Computed values

When N2 (Pa-3) is measured, the optical gap is 8.5 eV (film, 6 K, VUV absorption).
Q: What does HSE06+D3 give for nitrogen [C2221] (P = 1.5 GPa)?
A: The computed smallest direct gap is 9.463 eV and the median energy of the optical transitions is 13.81 eV.

Q: What does M05-2X give for PbHg4Te5 [I-4m2] (remark: doubtful)?
A: The computed smallest direct gap is 2.429 eV.